DFT results

- 1T-NiTe2 (P-3m1): BLYP local spin moment on Ni 0.00 μ_B
- CdCl2-type NiCl2 (R-3m): RPBE (remark: it relaxed far from the starting structure) local spin moment on Ni 1.51 μ_B [experiment: ordered moment = 2.11 μB (for Ni)]
- inverse spinel NiFe2O4 (Imma): HSE local spin moment on Ni 1.67 μ_B, local spin moment on Fe 4.00 μ_B [experiment: NiFe2O4 (Fd-3m): ordered moment = 2.22 μB (for Ni, octahedral site, neutron diffraction); NiFe2O4 (inverse spinel, Fd-3m): ordered moment = 4.73 μB (for Fe, octahedral B site, neutron diffraction)]
- monoclinic NiPS3 (C2/m): revPBE (remark: it relaxed far from the starting structure) local spin moment on Ni 1.20 μ_B [experiment: ordered moment = 1.05 μB (monoclinic layered honeycomb, for Ni, quoted from earlier experiment)]